How well do first-principles methods describe C4O4N4Cl2 (P21/c)?

Volume. Calculations give 13.66 Å³/atom with r²SCAN+rVV10. In the lab it is 13.96 Å³/atom (150 K, diffraction).